Computed values

## ordered WS0.5Se1.5 (No. 12)
HSE06@PBE results
calculated smallest direct gap: 1.847 eV

## TaAs (No. 187), (11-20) slab, film 6.8 angstroms in thickness
DFT-PBEsol results
remark: doubtful: the gap is so narrow that the bands may be crossed or inverted
calculated smallest direct gap: 0.333 eV

## ordered CdSe0.5Te0.5 (No. 156)
SCAN results
calculated smallest direct gap: 0.500 eV

## HfGeO4 (No. 65), (100) slab, film 13.1 angstroms in thickness
HSE06@PBE results
calculated smallest direct gap: 2.934 eV

## 3C-SiC (No. 216), (110) slab, 6.2 Å slab, dangling bonds saturated with H
PBE0@PBE results
calculated smallest direct gap: 4.088 eV
observed: bulk SiC (3C, F-43m): smallest direct gap = 5.8 eV (X5v-X1c critical point transition, assigned with band calculation, reflectivity)

## MgCd2S3 (No. 44), (010) slab, film 12.2 angstroms in thickness
HSE06@PBE results
calculated smallest direct gap: 2.945 eV

## 4H-SnS2 (No. 186)
r²SCAN+rVV10 results
calculated smallest direct gap: 1.720 eV
observed: SnS2 (P-3m1): smallest direct gap = 2.88 eV (optical measurement)

## RbKBrI (P4/mmm), (110) surface, 10.6 Å film
HSE03 results
calculated smallest direct gap: 4.782 eV

## Sb2Se3 (Pnma), sheet, 2 layers
hybrid DFT (HSE06) results
calculated smallest direct gap: 1.354 eV
observed: bulk Sb2Se3 (orthorhombic, Pnma): smallest direct gap = 1.17 eV (298 K)

## ordered MoSe0.5S1.5 (No. 8), two-dimensional (2D) nanosheet, 1L nanosheet
DFT-PBE results
calculated smallest direct gap: 1.681 eV

## ordered W0.5Mo0.5Te2 (No. 8), two-dimensional (2D) nanosheet, 2 monolayers
DFT (r2SCAN) results
calculated smallest direct gap: 1.107 eV

## scheelite-type NaO4I, (001) slab, film 8.5 angstroms in thickness
HSEsol results
calculated smallest direct gap: 4.153 eV